Calculated properties

- monoclinic WP4 (tungsten phosphide) in C2/m, monoclinic: PET-OMat-S (machine-learned potential) bulk modulus 135 GPa
- Al in Fm-3m: DFT (LDA) density of states within about 0.2 eV of the Fermi level 0.380 states/eV per atom, mean Fermi velocity 14.97 10⁵ m/s, Drude plasma energy (mean over directions) 12.55 eV, resistivity times mean free path, ρλ (mean over directions) 4.946 10⁻¹⁶ Ω m² [lab value: plasma energy = 14.75 eV (fcc, optical), product of resistivity and mean free path = 7.6 10⁻¹⁶ Ω m² (single crystal, by Fuchs' model, residual resistivity against thickness)]
- 1T-TaSe2 in P-3m1, trigonal: r2SCAN+rVV10 density 8.482 g/cm³, mean distance to the nearest neighbour 2.593 Å, lattice constant a 3.486 Å, lattice constant c 6.306 Å, mean distance from the Ta site to its 6 nearest neighbours 2.593 Å [lab value: density = 8.569 g/cm³ (1T), a = 3.477, c = 6.272 Å (1T)]
- tetragonal LuSbSe in I4/mmm, tetragonal: rev-vdW-DF2 formation energy -1.16 eV/atom